Simulation summary

According to r2SCAN, K3Cu3Th2S7 [Cmcm, orthorhombic] has an average volume per atom of 23.7 A^3/atom. In the lab, K3Cu3Th2S7 (Pbcn) shows a volume of 23.32 Å³/atom (273 K, diffraction).
At the r2SCAN level, TiPSe [Immm, orthorhombic] shows an average volume per atom of 16.6 A^3/atom.
At the r2SCAN level, PdSn4 [P4/nbm, tetragonal] shows an average volume per atom of 24.3 A^3/atom. In the lab, PdSn4 (Aea2) shows a volume of 23.55 Å³/atom (diffraction).
According to r2SCAN+rVV10, Cs5TaO4Cl2 [Amm2] has an average volume per atom of 29.2 A^3/atom.